First-principles data

ZnS (space group P6_3mc) (P63mc (form 1) before relaxation) was studied in DFT-PBEsol, where its calculated direct gap Eg,dir equals 2.100 eV. Measurements on ZnS (zincblende, F-43m) find a band gap of 3.85 eV (19 K, measured value quoted from literature). Cu3PSe4 (space group Pmn2_1) (+0.5% biaxial strain parallel to (100)) was studied in DFT (r2SCAN), where its calculated direct gap Eg,dir equals 0.342 eV. Experiment gives unstrained Cu3PSe4 (Pmn21) a band gap of 1.35 eV (optical band gap). Within DFT (r2SCAN), CaZn3O4 (space group R3m) is found to have a calculated direct gap Eg,dir of 1.476 eV. Within DFT (r2SCAN), K3NaCr2O8 (space group P-3m1) (under an applied pressure of 4.5 GPa) is found to have a calculated direct gap Eg,dir of 3.113 eV. Within WC, TiGeSi2O8 (space group Immm) is found to have a calculated direct gap Eg,dir of 1.589 eV. Al4PAs2Sb (space group I-42m) was studied in hybrid DFT (HSE06), where its calculated direct gap Eg,dir equals 1.840 eV. SiGe (space group P-6m2) (-1.6% biaxial strain parallel to (0001)) was studied in DFT-PBE, where its calculated direct gap Eg,dir equals 0.779 eV. InGa3As4 (space group Amm2) was studied in B3PW91, where its calculated direct gap Eg,dir equals 0.975 eV. Measurements on In0.25Ga0.75As (alloy, F-43m) find a band gap of 1.18 eV (film, strained on GaAs, optical measurement). Within PBE+D3(BJ), wurtzite ZnO (space group P63mc) is found to have a calculated direct gap Eg,dir of 0.793 eV. Measurements on ZnO (P63mc) find a band gap of 3.37 eV (powder, 10 K, photoluminescence). Within DFT-PBE, BaSrTi2O6 (space group P4/mmm) (shear strain of +6.75% between the [110] and [001] directions) is found to have a calculated direct gap Eg,dir of 1.701 eV. When BaSrTi2O6 (alloy, Pm-3m) is measured, the smallest direct gap is 3.96 eV (film, optical transmittance). Within PBE0@PBE, Al3As2Sb (space group P3m1) (+0.5% biaxial strain parallel to (0001)) is found to have a calculated direct gap Eg,dir of 1.679 eV. LaSi2TaO8 (space group I-4m2) was studied in HSE03, where its calculated direct gap Eg,dir equals 4.561 eV.